First-principles data

At the r²SCANh level, GeMoN2F4 (space group Amm2) shows a calculated smallest direct gap of 3.753 eV. According to DFT-PBEsol, SnHfSrBaO₆ (space group F4̄3m, no. 216) has a calculated smallest direct gap of 3.984 eV. According to DFT-PBE, SnAl₂O₅ (space group P1̄, no. 2) ((001) in-plane biaxial strain of -0.8%) has a calculated smallest direct gap of 2.400 eV. At the HSE06@PBE level, a sheet of InGaSSe (+4.8% uniaxial strain in its plane, at right angles to a shortest lattice vector) shows a calculated smallest direct gap of 1.884 eV. According to DFT-PBE, sodium lanthanum titanate (space group Fm3̄m, no. 225) has a calculated smallest direct gap of 1.777 eV. At the GLLB-SC level, GaAuCl₄ (space group C2/m, no. 12) (at a pressure of 3 GPa) shows a calculated smallest direct gap of 4.252 eV. At the mBJ level, Al6P5As (space group P-4m2) (on the lattice of Ga6P5As) shows a calculated smallest direct gap of 2.223 eV. According to DFT-r2SCAN, 4H-silicon carbide (ε = -3% along [0001], all other strain components zero) has a calculated smallest direct gap of 3.816 eV. As measured, unstrained SiC (3C, F-43m) has a smallest direct gap of 6.0 eV (298 K). According to PBE0@PBE, an atomically thin sheet of CdTeMoO₆ (+1.5% in-plane uniaxial strain perpendicular to the shortest lattice vector) has a calculated smallest direct gap of 5.535 eV. At the DFT-HSE06 level, aluminum tantalate (space group Cmmm, no. 65) (at a pressure of 9 GPa) shows a calculated smallest direct gap of 3.423 eV. At the PBE0@PBE level, Cs6ZnSnSe6 (space group Cm) shows a calculated smallest direct gap of 3.207 eV. At the HSE03 level, ordered Sc₀.₅Ga₀.₅N (space group R3̄m, no. 166) shows a calculated smallest direct gap of 3.735 eV. At the HSE06@PBE level, ordered In₀.₅Ga₀.₅S₀.₁₂₅Se₀.₈₇₅ (space group P3m1, no. 156) ((0001) in-plane biaxial strain of -0.75%) shows a calculated smallest direct gap of 1.346 eV. According to GW (G0W0@PBE), zinc telluride (space group F4̄3m, no. 216) has a calculated smallest direct gap of 1.903 eV. Experimentally, it has a band gap of 2.26 eV (cubic, 300 K). According to GW (G0W0@PBE), lutetium tantalate (space group P4̄m2, no. 115) (remark: doubtful) has a calculated smallest direct gap of 2.530 eV. At the DFT-HSE06 level, InBN₂ (space group R3m, no. 160) shows a calculated smallest direct gap of 1.949 eV. At the DFT (LDA) level, SnHfS₄ (space group Pmn2₁, no. 31) (at a pressure of 20 GPa) (remark: doubtful: the gap is so narrow that the bands may be crossed or inverted) shows a calculated smallest direct gap of 0.248 eV. According to DFT (LDA), a sheet of Sn2SSe (remark: doubtful: the k-points may have missed a band edge, or a crossing of bands) has a calculated smallest direct gap of 1.012 eV. At the DFT-PBE level, NbBiLi₂O₆ (space group R3̄, no. 148) ((0001) in-plane biaxial strain of +0.5%) shows a calculated smallest direct gap of 1.500 eV. At the HSE06@PBE level, zinc indate (space group Pnma, no. 62) ([100] axis strained uniaxially by +2.4%) shows a calculated smallest direct gap of 2.052 eV. At the GW (G0W0@PBE) level, ordered CsI₀.₅Br₀.₅ (space group Fm3̄m, no. 225) ((001) in-plane biaxial strain of +1.6%) shows a calculated smallest direct gap of 6.100 eV. According to HSE03, Mg2ZnO3 (space group P-3m1) (+3% biaxial strain in the (0001) plane, other dimensions held) has a calculated smallest direct gap of 4.346 eV. At the PBE+D3 level, ordered K₁.₅Na₁.₅Cu₃As₂ (space group Cm, no. 8) shows a calculated smallest direct gap of 0.707 eV. At the HSE06@PBE level, Al₂B₄N₅P (space group Amm2, no. 38) shows a calculated smallest direct gap of 1.742 eV. According to HSE06@PBE, Al2InN3 (space group P-3m1) has a calculated smallest direct gap of 3.862 eV. According to rev-vdW-DF2, ScGe₂SbTe₅ (space group P3m1, no. 156) (at a pressure of 2 GPa) has a calculated smallest direct gap of 0.251 eV. According to HSE06@PBE, SiO2 (space group Fd-3m) (at 1.5 GPa) has a calculated smallest direct gap of 7.178 eV. Measurements on SiO2 (P42/mnm) at ambient pressure find an optical gap of 8.75 eV (single crystal, 290 K, optical absorption threshold). According to DFT-HSE06, ordered BiTeCl₀.₅I₀.₅ (space group P3m1, no. 156) has a calculated smallest direct gap of 1.438 eV. At the DFT-PBE level, AlGa₂BN₄ (space group Pm, no. 6) shows a calculated smallest direct gap of 2.602 eV. At the PBE0@PBE level, CSiO₄ (space group F4̄3m, no. 216) shows a calculated smallest direct gap of 8.355 eV. According to AM05, Ag₃AsSe₃ (space group R3c, no. 161) has a calculated smallest direct gap of 1.199 eV. According to HSE06@PBE, Na2Si2O5 (space group Ccc2) (+1% biaxial strain in the (001) plane) has a calculated smallest direct gap of 6.328 eV.